| compound | symmetry | system | theory | atomic volume [A^3/atom] | experimental value |
|---|---|---|---|---|---|
| Cs3VO4 (caesium orthovanadate) | Imm2 | - | LAK | 24.2 | - |
| HfTiNbSn | P4mm | - | PET-MAD-S 1.6 (machine-learned potential) | 19.6 | - |
| C5P4 | R3c | - | rev-vdW-DF2 | 20.7 | - |
| MgTe | F-43m | - | BLYP | 36.1 | MgTe (P63mc): volume = 32.42 Å³/atom (diffraction) |
| C40 niobium disilicide | - | (10-10)-plane biaxial strain: +3% | DFT-PBEsol | 15.1 | unstrained NbSi2 (P6222): volume = 14.60 Å³/atom (diffraction) |
| Ga3Al2As2Sb3 | I-4m2 | - | DFT (r2SCAN) | 26.5 | - |
| Y2AsBi | P4/mmm | - | DFT-PBEsol | 27.1 | - |
| ordered Hf0.75Ti0.25RhAs | Pm | - | hybrid DFT (HSE06) | 15.7 | - |